Simulation summary

YSbOSe2 [P4/nmm] by r2SCAN+rVV10 -> shortest Y–O bond length 2.26 Å, shortest Sb–Se bond length 2.55 Å
lithium hexatitanate (Li2Ti6O13) [C2/m] by DFT (r2SCAN) -> volume 12 Å3/atom; vs expt.: volume = 12.32 Å³/atom (diffraction)
MgTi5N6 [C2/m] by DFT (r2SCAN) -> n(Ti 3d) per atom summed over filled states 2.4, centroid of the occupied Ti 3d PDOS (E_F = 0) -4.08 eV, n(N 2p) per atom summed over filled states 4.3, centroid of the occupied N 2p PDOS (E_F = 0) -5.06 eV
Nb3Mo(PO4)6 [R3] by r2SCAN+U -> zz component of the Mo electric-field-gradient tensor in its principal axis system 0.49 ×10²¹ V/m², asymmetry parameter η of the Mo EFG tensor 0.00, magnitude of the Mo quadrupole coupling constant 0.258 MHz, highest pure quadrupole resonance frequency of molybdenum 0.077 MHz